DFT results

B2 HfRu in Pm3̄m, cubic; DFT (LDA); near-Fermi-level density of states (DOS, window half-width ≈ 0.2 eV) 0.236 states/eV per atom; ⟨v_F⟩ 6.564 10⁵ m/s; direction-averaged ω_p 4.503 eV; mean ρ_0 × λ over crystal directions 20.38 10⁻¹⁶ Ω m²
Ti2Ga in P63/mmc, -3% biaxial strain in the (0001) plane; DFT-PBEsol; out-of-plane (c-axis) ρλ product 7.927 10⁻¹⁶ Ω m²; energy difference ΔE with respect to the unstrained lattice 28.52 meV per atom; ⟨σ_∥⟩ (tension positive) -10.64 GPa
HfTaC₂ in P4/mmm, tetragonal, 1 + 1 superlattice; DFT-PBEsol; mean ρ_0 × λ over crystal directions 9.769 10⁻¹⁶ Ω m²; basal-plane ρλ 10.19 10⁻¹⁶ Ω m²; out-of-plane (c-axis) ρλ product 9.018 10⁻¹⁶ Ω m²; Voigt-Reuss-Hill Poisson ratio ν_VRH 0.208; longitudinal sound speed in the polycrystalline material 6.496 km/s; polycrystalline transverse sound velocity 3.945 km/s
ScCuS₂ in P3m1, trigonal; DFT-PBEsol; a 3.702 angstrom; lattice constant c 5.917 angstrom; volumetric mass density 4.081 g cm⁻³; mean nearest-neighbour distance 2.324 angstrom; minimum first-shell distance around S 2.247 angstrom; longest center-to-vertex distance in the S coordination polyhedron 2.527 angstrom; vs measured: a = 3.733, c = 6.098 Å (diffraction)
CsCl-type YIr; PET-OMAD-S (machine-learned potential) (remark: without LO-TO splitting); highest phonon wavenumber at q = 0 (without LO–TO splitting) 152 cm⁻¹
InVNAs in P3m1, trigonal; DFT (LDA) (remark: doubtful); volume 16 Å^3/atom
Ti₂RuAl in P4/mmm, tetragonal; DFT-r2SCAN; formation enthalpy -0.6 eV per atom
Ta2Mo3 in R-3m; PET-OMat-S (machine-learned potential); compression modulus 230 GPa